Calculations on Fe3Co2Ni (P4/mmm) (-3.6% biaxial strain in the (001) plane) with MEAM (force field) yield an E_strained − E_unstrained of 5.604 meV per atom and a mean biaxial stress (tension positive) of -1.476 GPa.
With PET-OMat-S (machine-learned potential), we obtain for CuAu-ordered Ga2SbAs (-0.5% biaxial strain parallel to (001)) a volume of 27 Å³/atom.
Calculations on Zn2SiO4 (Fd-3m) (on the lattice of Ni2SiO4) with DFT (PBEsol) yield a direction-averaged hole mass m_h (harmonic mean) of 1.103 m0.
Calculations on SnSiO4 (No. 65) with PET-MAD-S 1.6 (machine-learned potential) (remark: without LO-TO splitting) yield an ω_max(Γ) of 851 cm-1.
Calculations on Ta2Mo2Ge3Si5 (No. 38) with DFT (PBEsol) yield a volume of 14 Å³/atom.
Calculations on LiGa3 (Pm-3m) with DFT (PBEsol) yield a mean density of states in a window of roughly ±0.2 eV centred on E_F of 0.349 states/eV per atom, a G_VRH of 23.22 GPa, a modulus of elasticity (Hill average) of 61.16 GPa, an elastic tensor component C11 of 91.87 GPa, an elastic tensor component C12 of 37.69 GPa and an elastic tensor component C44 of 20.94 GPa.
With DFT-LDA, we obtain for a nanosheet of GeSSe (ε_biax = -1.5% in plane) (remark: doubtful: the k-mesh, or the interpolation on it, may be too coarse) a calculated electronic band gap of 0.0 eV.
With PBE+D3(BJ), we obtain for Zr2Sn3Se10 (No. 12) a lattice parameter along the a axis of 13.84 Å, a lattice parameter b of 3.790 Å, a c of 14.52 Å, a crystallographic density D_x of 5.827 g/cm³, an average nearest-neighbour interatomic distance of 2.704 Å and an angle β between the conventional lattice vectors a and c of 96.21 deg.
With DFT (PBEsol), we obtain for TiCrC2 (No. 166) (+0.8% biaxial strain parallel to (11-20)) a volume of 9 Å³/atom.
Calculations on KNbS3 (No. 160) with revPBE yield a formation enthalpy of -0.9 eV/atom.
With DFT (PBE), we obtain for Sn2Ge3Se3Te2 (R3m) a calculated electronic band gap of 0.5 eV.
With r2SCAN meta-GGA, we obtain for In3PSb2 (No. 139) (under 1 GPa) a lattice parameter along the a axis of 4.163 Å, a c of 17.65 Å, a crystallographic density D_x of 6.719 g/cm³, an average nearest-neighbour interatomic distance of 2.818 Å, a distance from indium to the closest atom in its first coordination shell of 2.683 Å and a distance from In to its farthest first-shell neighbor of 3.167 Å.
Calculations on 4H-Ge (+1% biaxial strain parallel to (0001)) with GFN1-xTB (tight binding) yield a lowest Γ-point phonon frequency excluding acoustic modes (imaginary reported as negative) of 41.56 cm-1.
Calculations on InAl2AsSb2 (No. 156) (fixed GaAl2AsSb2 cell) with revPBE (remark: doubtful: the gap is so narrow that the bands may be crossed or inverted) yield a calculated min. direct gap of 0.033 eV.
Calculations on HfTiO4 (No. 59) (fixed HfZrO4 cell) with HSE06 hybrid DFT yield a calculated min. direct gap of 3.584 eV.
Calculations on Ca3MnReSe7 (No. 107) with DFT (PBEsol) yield a volume of 24 Å³/atom.
Calculations on Sn3S4Se2 (No. 8) (-2.25% biaxial strain parallel to (001), zero out-of-plane strain) with r²SCAN+D3(BJ) (remark: doubtful) yield a CBM effective mass of 0.36 m0.
With BLYP, we obtain for In3Sn (No. 8) a formation enthalpy of 0.1 eV/atom.
Calculations on τ-Ta2Co21B6 with DFT (PBE) yield a total magnetic moment per atom of 0.7 μB per atom.
With PW91, we obtain for SiO2 (No. 15) a CBM effective mass of 0.55 m0. Experiment gives SiO2 (amorphous) an electron mass of 0.5 m_e (film, tunnelling effective mass, thermally grown thin oxide, Fowler-Nordheim tunnelling).
Calculations on Al2NP (No. 115) with HSE06 hybrid DFT yield a calculated electronic band gap of 0.0 eV.
Calculations on LiCrSi2O6 (No. 15) with PBE+U yield a volume of 11 Å³/atom. In experiments on it, the volume is 10.15 Å³/atom (335 K, diffraction).
Calculations on PtNiGeSi (No. 26) with DFT (PBE) yield a mean density of states in a window of roughly ±0.2 eV centred on E_F of 0.279 states/eV per atom.
With PBE+D3(BJ), we obtain for InTe (No. 187) (remark: doubtful: the gap is so narrow that the bands may be inverted) a CBM effective mass of 0.05 m0. Experimentally, InTe (tetragonal, I4/mcm) has an electron mass of 0.09 m_e.
With DFT (PBEsol), we obtain for Ag2CoAl (No. 156) a crystallographic density D_x of 8.593 g/cm³, an average nearest-neighbour interatomic distance of 2.564 Å, a lattice parameter along the a axis of 2.802 Å, a c of 8.572 Å and an average distance from the Ag site to its 12 nearest neighbors of 2.808 Å.
With EAM (force field), we obtain for NiCu2Al3 (No. 42) (remark: doubtful: it relaxed to a cell whose proportions differ from the given one's by over 8%) a volume of 15 Å³/atom.
With DFT (PBE), we obtain for GeSiO4 (Cc) (-2.4% biaxial strain in the (001) plane, other dimensions held) an E_strained − E_unstrained of 5.083 meV per atom and a mean biaxial stress (tension positive) of -1.815 GPa.
Calculations on Pb2HfRuO6 (No. 12) with r²SCAN+rVV10 (remark: doubtful: it includes the strain energy of another functional's geometry) yield a formation enthalpy of -2.1 eV/atom.
Calculations on CsLuS2O8 (No. 12) (+0.5% biaxial strain parallel to (100)) with DFT (PBE) (remark: doubtful) yield a direction-averaged hole mass m_h (harmonic mean) of 3.572 m0.
Calculations on Cd2YNbO6 (No. 9) with r2SCAN meta-GGA yield an average distance from the Cd site to its first coordination shell of 2.275 Å.
Calculations on GaAlP2 (No. 156) (fixed GaAlAs2 cell) with SevenNet-l3i5+D3(BJ) (machine-learned potential) yield an elastic tensor component C44 of 34.79 GPa, a Poisson's ratio (Voigt–Reuss–Hill average) of 0.154, a longitudinal sound velocity v_l (polycrystalline) of 5.857 km/s, an aggregate shear-wave velocity V_S of 3.747 km/s and a Debye temperature from elastic wave velocities of 431.8 K.
Calculations on CaPbAl4Se8 (No. 89) with DFT (PBE) yield a formation enthalpy of -1.0 eV/atom.